Calculated properties

When hexagonal ZrSeTe (P6₃mc) is calculated with r²SCAN+D3(BJ), the volume is 28.5 Å³ per atom.
When monoclinic TiHf₂SiO₈ (Pm) is calculated with WC, the volume is 10.7 Å³ per atom.
We ran PBEsol on rhombohedral W₃Re (R3̄m) and found that its volume is 15.4 Å³ per atom.
We ran r²SCAN on rhombohedral In₂NSb (R3m) (ε_[112̄0] = -0.75%, uniaxial) and found that its volume is 24.1 Å³ per atom.
We ran PBE on orthorhombic DyMnSi (Pnma) and found that its volume is 18.4 Å³ per atom.
We ran PBE+U on CdV3PbO9 (Cc) and found that its volume is 13.8 Å³ per atom.
We ran PBEsol on α-Al₂O₃ (R3̄c) (pressurized to 5 GPa) and found that its volume is 8.4 Å³ per atom. Measurements on Al2O3 (R-3c) at ambient pressure find a volume of 8.50 Å³/atom (diffraction).
We ran CHGNet 0.3.0 (machine-learned potential) on hexagonal NaNbS₂ (P6₃/mmc) and found that its volume is 18.1 Å³ per atom. In the lab, it shows a volume of 17.81 Å³/atom (diffraction).
We ran PBE on rock salt TaC (ε_[001] = +3%, uniaxial) and found that its volume is 11.3 Å³ per atom. In the lab, unstrained TaC (Fm-3m) shows a volume of 11.04 Å³/atom (diffraction).
We ran MACE-MPA-0 (machine-learned potential) on trigonal TiSi₂C₂Sn (P3m1) (pressurized to 2 GPa) and found that its volume is 13.8 Å³ per atom.
We ran PBE on orthorhombic Ta₂Mo₃Co₃ (Amm2) (pressurized to 9 GPa) and found that its volume is 14.0 Å³ per atom.
We ran PBEsol on tetragonal WSi₂ (I4/mmm) (ε_[110] = -2.4%, uniaxial) and found that its volume is 13.2 Å³ per atom. Experiment gives unstrained WSi2 (I4/mmm) a volume of 13.48 Å³/atom (diffraction).
When CoNi2Si6 (P-3m1) is calculated with PBEsol, the volume is 12.7 Å³ per atom.
When hexagonal Ti₂InC (P6₃/mmc) (ε_[112̄0] = +0.75%, uniaxial) is calculated with PBE, the volume is 15.4 Å³ per atom.
We ran PBEsol on rhombohedral HfZr₂CrF₁₂ (R3̄m) and found that its volume is 17.9 Å³ per atom.
When face-centered cubic Au is calculated with RPBE, the volume is 18.3 Å³ per atom. In the lab, Au (Fm-3m) shows a volume of 16.96 Å³/atom (diffraction).
We ran AM05 on trigonal In₂PN (P3m1) (pressurized to 2 GPa) and found that its volume is 20.2 Å³ per atom.
When tetragonal SrAg₂Si₂ (I4/mmm) (+1% (001) biaxial strain) is calculated with PBEsol, the volume is 19.8 Å³ per atom. Experiment gives unstrained SrAg2Si2 (I4/mmm) a volume of 20.11 Å³/atom (diffraction).
We ran PET-OMat-S (machine-learned potential) on rhombohedral Nb₂CN (R3̄m) (+1.5% (101̄0) biaxial strain) and found that its volume is 11.5 Å³ per atom.
When tetragonal Ti₂CO₂ (I4̄m2) is calculated with LDA+U, the volume is 12.1 Å³ per atom.
When monoclinic Y₂ScIn₃N₆ (C2) (ε_[001] = +0.8%, uniaxial) is calculated with PET-MAD-S 1.6 (machine-learned potential), the volume is 13.1 Å³ per atom.
We ran PBE on hexagonal PdCo₂RuGe₂ (P6̄m2) and found that its volume is 13.5 Å³ per atom.
We ran PBE on rhombohedral perovskite KNbO₃ (ε_[112̄0] = -0.5%, uniaxial) and found that its volume is 13.4 Å³ per atom. When unstrained KNbO3 (P4mm) is measured, the volume is 12.98 Å³/atom (diffraction).
When monoclinic Tl₃AsSe₂S (Cm) is calculated with SevenNet-l3i5 (machine-learned potential), the volume is 31.2 Å³ per atom.
We ran r²SCAN on Cr3Si-type Nb₃Si and found that its volume is 16.5 Å³ per atom. Experiment gives Nb3Si (Pm-3m) a volume of 18.79 Å³/atom (diffraction).
We ran MACE-MPA-0 (machine-learned potential) on hexagonal Na₂OsO₄ (P6̄2m) (-3.6% (0001) biaxial strain) and found that its volume is 11.8 Å³ per atom.
We ran PBEsol on rhombohedral AlInO₃ (R3c) and found that its volume is 10.2 Å³ per atom.
When tetragonal Ge₅Sn (I4̄m2) is calculated with CHGNet 0.3.0 (machine-learned potential) (remark: doubtful: it relaxed to a cell whose proportions differ from the given one's by over 8%), the volume is 25.9 Å³ per atom.
When BiNbTe4 (P21/m) (at 2 GPa) is calculated with r²SCAN+D3(BJ), the volume is 28.5 Å³ per atom.
When hexagonal LiGa₂ (P6/mmm) is calculated with SevenNet-0 (machine-learned potential), the volume is 16.9 Å³ per atom.
When Mn2FeTe3 (R32) (-1.5% biaxial strain in the (0001) plane) is calculated with PBE, the volume is 20.8 Å³ per atom.
When orthorhombic ScTaZnAs (Pmmn) is calculated with r²SCAN, the volume is 18.7 Å³ per atom.